Simulation summary

When the Ca₄O₃F₂(110) surface [C2/m] (12.6-Å-thick slab) is calculated with HSE, the calculated lowest direct band-gap energy E_dir is 3.404 eV.

We ran HSE12s on a sheet of KSnFBr2 [P21/m] (2 layers) and found that its calculated lowest direct band-gap energy E_dir is 3.941 eV.

When the NaK₂SbO₄(100) surface [I4̄] (9.2-Å-thick slab) is calculated with HSE, the calculated lowest direct band-gap energy E_dir is 4.306 eV.

We ran GGA-PBEsol on the (010) surface of SrZn2F6 [C2/m] (8.0 Å film) and found that its calculated lowest direct band-gap energy E_dir is 4.597 eV.

When GaAgMg₂S₄ [I4̄2m] is calculated with TASK, the calculated lowest direct band-gap energy E_dir is 3.757 eV.

When BiNbO4 [I41/a] is calculated with vdW-DF3-opt2, the calculated lowest direct band-gap energy E_dir is 3.191 eV. In experiments on BiNbO4 (P-1), the optical gap is 3.36 eV (at an unstated temperature, by diffuse reflectance, on a polycrystal).

When a sheet of SiP [R-3m] (2 layers) is calculated with HISS, the calculated lowest direct band-gap energy E_dir is 3.170 eV. In experiments on bulk SiP (Cmc21), the band gap is 1.71 eV.

We ran HISS on Al₄GaPSb₄ [Imm2] and found that its calculated lowest direct band-gap energy E_dir is 1.415 eV and its harmonic mean of the directional hole effective masses is 0.307 m_e.

When a sheet of Sb2SSe2 [R3m] (1 layer) is calculated with HSE06+D3, the calculated lowest direct band-gap energy E_dir is 1.410 eV and the harmonic mean of the directional hole effective masses is 0.633 m_e. In the lab, Sb2SSe2 (alloy, Pnma) shows a band gap of 1.25 eV (nanostructure, optical absorption).

When Ca3N2 [R-3c] is calculated with sX-LDA, the calculated lowest direct band-gap energy E_dir is 1.334 eV. In experiments on Ca3N2 (α, anti-bixbyite, Ia-3), the band gap is 1.55 eV.

When the (112̄0) surface plane of cesium hexafluoroaurate (CsAuF₆) [R3̄m] (12.1-Å-thick slab) is calculated with HSE, the calculated lowest direct band-gap energy E_dir is 4.588 eV.

When the SnCd₂SiP₄(100) surface [I4̄] (8.6-Å-thick slab) is calculated with DFT-LDA, the calculated lowest direct band-gap energy E_dir is 0.893 eV.